Computed values

formula & symmetry & system & experiment & theory & remark & result \\
\hline
rhombohedral B$_2$AsBi & R3m & [11$\bar{2}$0] axis strained uniaxially by -2% & - & LDA & doubtful: the gap is so narrow that the bands may be crossed or inverted & theoretical smallest direct gap 0.271 eV \\
tetragonal Na$_2$CdGeO$_4$ & I$\bar{4}$ & - & - & HSE06 & - & theoretical smallest direct gap 3.977 eV \\
triclinic ordered Mg$_{1.5}$Zn$_{0.5}$PbS$_2$Se & P1 & (001) plane strained biaxially by +1.5% & - & mBJ & - & theoretical smallest direct gap 2.740 eV \\
monoclinic Si$_2$C$_3$ & C2/m & [100] axis strained uniaxially by -1% & - & HSE06 & - & theoretical smallest direct gap 2.510 eV \\
tetragonal BaSrCa$_2$P$_2$O & I4mm & - & - & PBEsol & - & theoretical smallest direct gap 0.665 eV \\
InAsO4 & C2221 & - & - & LDA & - & theoretical smallest direct gap 2.696 eV \\
Sc2AsPO6 & R3m & - & - & HSE06 & - & theoretical smallest direct gap 5.009 eV \\
Ge3TeSeS4 & - & sheet, on the lattice of Sn3TeSeS4 & - & LDA & - & theoretical smallest direct gap 0.282 eV \\
monoclinic RbAuTeSe$_2$ & C2/c & same cell size and shape as CsAuTeSe$_2$ & - & PBEsol & - & theoretical smallest direct gap 0.907 eV \\
rock-salt MgS & - & - & - & vdW-DF-cx & - & theoretical smallest direct gap 3.771 eV \\
triclinic C$_{18}$H$_{14}$O$_2$Se$_2$ & P$\bar{1}$ & - & - & GW (G0W0@HSE06) & - & theoretical smallest direct gap 2.581 eV \\
triclinic C$_6$Al$_2$Cl$_{10}$N$_2$S$_4$ & P$\bar{1}$ & [001] axis strained uniaxially by -1% & - & DD-r²SCANH & - & theoretical smallest direct gap 2.504 eV \\
orthorhombic Ge$_2$Si$_{11}$C & Imm2 & - & - & HSE06 & - & theoretical smallest direct gap 0.416 eV \\
orthorhombic Cs$_2$PdSe$_2$ & Immm & - & - & HSE06 & - & theoretical smallest direct gap 2.367 eV \\
VNbO5 & P4/nmm & +1.5% uniaxial strain along [100], other dimensions held & - & HSE06+D3(BJ) & - & theoretical smallest direct gap 2.746 eV \\
HgMg4Se2Te3 & R3m & +1.6% uniaxial strain along [11-20] & - & HSE06 & - & theoretical smallest direct gap 1.496 eV; hole mass (harmonic mean over directions) 0.307 m_e \\
orthorhombic ordered Ba$_{0.75}$Sr$_{0.25}$O & Cmmm & - & - & HSE06 & - & theoretical smallest direct gap 3.388 eV; hole mass (harmonic mean over directions) 0.919 m_e \\
Pb2Lu2O5 & P4/mmm & - & - & HISS+SOC & - & theoretical smallest direct gap 1.318 eV; hole mass (harmonic mean over directions) 0.669 m_e \\
Pb2SeBr2 & R-3m & - & - & HSE06 & - & theoretical smallest direct gap 2.034 eV \\
PbHg2ZnTe4 & R3m & - & - & TM & - & theoretical smallest direct gap 0.358 eV \\
CZGS & P$\bar{4}$2m & - & Cu2ZnGeS4 (Pmn21): smallest direct gap 2.38 eV (300 K, electrolyte electroreflectance) & HSE06 & - & theoretical smallest direct gap 1.425 eV \\
rhombohedral Cd$_5$Mg$_2$Te$_7$ & R3m & - & - & HSE06 & - & theoretical smallest direct gap 1.857 eV \\
AlAsSSe3 & P1 & +0.8% uniaxial strain along [010] & - & r²SCAN & - & theoretical smallest direct gap 1.410 eV \\
Na2NiO3 & C2/m & - & - & LDA & - & theoretical smallest direct gap 0.801 eV \\
Cd2SbPO6 & Cmcm & - & - & HSE12s & - & theoretical smallest direct gap 4.063 eV \\
rhombohedral In$_2$Al$_5$P$_3$Sb$_4$ & R3m & - & - & HSE06 & - & theoretical smallest direct gap 0.434 eV \\
rhombohedral Y$_6$WO$_{12}$ & R$\bar{3}$ & - & - & GW (G0W0@HSE06) & - & theoretical smallest direct gap 5.336 eV \\
monoclinic As$_3$N$_5$ & C2/c & - & - & HSE12 & - & theoretical smallest direct gap 3.765 eV \\
trigonal GaBN$_2$ & P3m1 & (0001)-plane biaxial strain: +2%, cell clamped out of plane & - & SCAN & - & theoretical smallest direct gap 3.492 eV \\
MgCd2Hg2S5 & R3m & at 4 GPa & - & HSE06 & - & theoretical smallest direct gap 1.541 eV \\
Rb2Si2Se5 & C2/c & -3.6% biaxial strain in the (001) plane & - & evGW0@r²SCAN & - & theoretical smallest direct gap 4.354 eV \\
K6O2ClBr & Cmmm & - & - & WC & - & theoretical smallest direct gap 1.091 eV \\